Calculated properties

1. Ni₃Zr₂(331) [Fdd2, orthorhombic], no spin: DFT-r2SCAN surface energy 2.08 J/m²
2. CuSrSeF [P4/nmm, tetragonal]: DFT-r2SCAN density ρ 5.70 g cm⁻³, formation energy ΔEcp relative to the most competing phases -14 meV atom⁻¹, cohesive energy per atom 4.53 eV/atom
3. MnMgF₆(01-12) [R-3, rhombohedral]: r2SCAN+U surface energy 0.43 J/m²
4. W₈MgBa₇O₃₂(10-1) [P1, triclinic]: DFT-r2SCAN surface energy 0.50 J/m²
5. Cs₄Ge₃I₁₀ [I4/mmm, tetragonal]: r2SCAN+rVV10 density ρ 4.60 g cm⁻³, formation energy ΔEcp relative to the most competing phases 8 meV atom⁻¹, cohesive energy per atom 2.78 eV/atom
6. WY₃O₇ [C222₁, orthorhombic]: DFT-r2SCAN cell volume per atom 13.0 A^3/atom
7. Cu₂₄SbP₇Se₁₆S₁₆ [Cm, monoclinic], carriers: electrons: DFT-HSE06 HSE06 electron effective mass along the lightest direction without SOC 0.77 mₑ, largest principal electron effective mass (HSE06, no spin-orbit coupling) 3.67 mₑ, assured electron DOS mass mde calculated with the HSE06 hybrid functional neglecting spin–orbit coupling 0.81 mₑ, Fermi-surface complexity factor for electrons from the HSE06 hybrid functional neglecting spin-orbit interaction 0.60, assured electron complexity factor (HSE06, no SOC) 0.60, non-SOC HSE06 minimum direct CB to CB+1 energy difference near the conduction band bottom 0.32 eV
8. Pt2Al3 [P-3m1], (01-11) surface: RPBE Ead of H using RPBE 0.131 eV, E_ads of CO (RPBE) -0.65 eV, H adsorption energy minus CO adsorption energy (RPBE) 0.78 eV
9. Co₄MgP₁₂O₃₆ [P1, triclinic]: DFT-r2SCAN (remark: the magnetic order is undecided) net magnetization 0.26 μB/atom
10. MgLiN [Pnma, orthorhombic]: DD-RSH-CAM calculated bandgap energy 4.27 eV [experimental value: MgLiN (alloy, Fm-3m): band gap = 3.2 eV (photoacoustic spectroscopy)]
11. Sr2As2O7 [C2/m], (110) surface: G₀W₀@r2SCAN, with the vacuum from r2SCAN G0W0 electron affinity of the most stable surface 1.10 eV, ionisation energy of the most stable surface (G₀W₀) 7.99 eV
12. α-W₂ErKO₈: DFT-r2SCAN (remark: 4f levels left out) calculated bandgap energy 4.07 eV